Computed values

| compound | symmetry | case | method | remark | result | expt. |
|---|---|---|---|---|---|---|
| δ-AuSn | P63/mmc | Cr substituting for Au, 1 in 16 | r²SCAN | - | lattice parameter a 4.349 Å; unit cell dimension c 5.582 Å; average bond length at the dopant site (8 nearest neighbors) 2.833 Å; volume change per atom -0.604 % | - |
| Sr2ZnO3 | C2/c | gallium at the zinc position (Ga_Zn), substituted fraction x = 1/4 | BEEF-vdW | doubtful: it includes the strain energy of another functional's geometry | substitutional energy 0.71 eV | - |
| PdSi3P4 | I-42m | germanium at the silicon position (Ge_Si) (site 2 of 2), substituted fraction x = 1/12 | MS2 | doubtful: it includes the strain energy of another functional's geometry | substitutional energy 0.37 eV | - |
| B2 NiMn | Pm-3m | As substituting for Mn, 1 in 16 | r²SCAN | - | lattice parameter a 2.920 Å; average bond length at the dopant site (8 nearest neighbors) 2.513 Å; volume change per atom 0.115 % | - |
| HgZn3Se4 | Pmn21 | Cd substituting for Zn (site 2 of 2), 8.33% Cd | HSE | - | lattice parameter a 8.255 Å; lattice constant b 7.139 Å; unit cell dimension c 6.770 Å; average bond length at the dopant site (4 nearest neighbors) 2.636 Å; volume change per atom 1.411 % | - |
| KCd4As3 | R-3m | Se substituting for As (8-fold site), 1 in 12 | GGA-PBEsol | - | substitutional energy -0.34 eV | - |
| pyrite-type SiN2 | - | thallium at the silicon position (Tl_Si), substituted fraction x = 1/16 | LDA | - | computed widest gap in the density of states around EF 4.013 eV; computed energy of the lowest unoccupied state relative to the highest occupied state 0.000 eV | - |
| YPo | Fm-3m | (001)-oriented surface, thickness t = 12.5 Å | GGA-PBEsol | - | WF 3.39 eV | - |
| Mg4CdGeS4Te2 | Cm | - | r²SCAN | - | average distance between Cd and its 6 nearest neighbours 2.862 Å; average distance between Ge and its 6 nearest neighbours 2.892 Å | - |
| Ta2NbN3 | Amm2 | - | PET-OMat-S (machine-learned potential) | - | Hill-averaged shear modulus GH 218.8 GPa; VRH Young's modulus 538.9 GPa; Poisson's ratio νH in the Hill approximation 0.232 | - |
| Bi5SbSe3Te6 | - | neutral antisite selenium on the tellurium sublattice (Se_Te) (site 4 of 6) in a sheet, periodic cell with 30 atoms | mTASK | doubtful | E_vac − E_CBM 4.12 eV | - |
| TiRh2Si | I4/mmm | (100)-oriented surface, thickness t = 5.9 Å | r²SCAN | - | computed bandgap 0.00 eV | - |
| LaIrAl3 | I4mm | (100) surface, 6.4 Å film | HSE | - | computed bandgap 0.00 eV | - |
| Ba3Pd3Cu | - | slab cut parallel to the (001) plane, ~15 Å thick, indexed on the ordered crystal's axes | HSEsol+SOC | - | density of states within about 0.2 eV of the Fermi energy 0.275 states/eV per atom | - |
| Ca5Zn4Ga | P4/mmm | (110)-oriented surface, thickness t = 10.2 Å | LDA | - | WF 3.05 eV | - |
| LiAlSe2 | I-42d | - | TASK | - | computed widest gap in the density of states around EF 4.679 eV; computed energy of the lowest unoccupied state relative to the highest occupied state 4.679 eV | LiAlSe2 (Pna21): band gap = 3.6 eV (powder, optical band gap) |
| Co6BSiGe | P-6 | - | LDA | - | enthalpy of formation -0.32 eV atom⁻¹ | - |
| SrMgIn3 | I-4m2 | (100)-oriented surface, thickness t = 4.7 Å | HISS | - | computed bandgap 0.00 eV | - |
| MgFeIr2 | Fm-3m | - | r²SCAN | without LO-TO splitting | highest optical phonon frequency at Γ 355 cm-1 | - |
| VNi3Se4 | P-43m | platinum at the nickel position (Pt_Ni), substituted fraction x = 1/12 | BEEF-vdW | - | density of states within about 0.4 eV of the Fermi energy 0.848 states/eV per atom | - |
| TaPt | P4/nmm | (110)-oriented surface, thickness t = 7.1 Å | r²SCAN | - | WF 4.69 eV | - |
| BaCaCuAl | R3m | neutral copper-site vacancy (V_Cu), 28-atom cell, μi = μi(pure element) | TM | doubtful: it includes the strain energy of another functional's geometry | defect formation enthalpy ΔHf 0.85 eV | - |
| TaNbGe | Pnma | (001) surface, 12.7 Å film | HSE03 | doubtful: it includes the strain energy of another functional's geometry | γ_surf 2.40 J m⁻² | - |
| CoFCl | - | sheet | r²SCAN | doubtful: it relaxed to a cell whose proportions differ from the given one's by over 8% | maximum local spin moment 2.636 Bohr magnetons | - |